Calculated properties

HSE06 hybrid DFT gives TaNbO₅ in Pm, monoclinic a calculated energy band gap of 3.01 eV.

HSE06 hybrid DFT gives Mn₃GaVSe₈ in R3m, rhombohedral (-1% biaxial strain in the (0001) plane) (remark: doubtful) a calculated energy band gap of 0.00 eV.

r2SCAN meta-GGA gives Sn4GeTe5 in R-3m (remark: doubtful: the gap is so narrow that the bands may be crossed or inverted) a calculated energy band gap of 0.14 eV.

PBEsol+D3(BJ)-ATM predicts that Nb₂Se₃ in P2₁/m, monoclinic (+3.6% biaxial strain in the (100) plane) has a calculated energy band gap of 0.00 eV. Experimentally, unstrained Nb2Se3 (P21/m) has a band gap of 0 eV (a metal, no gap).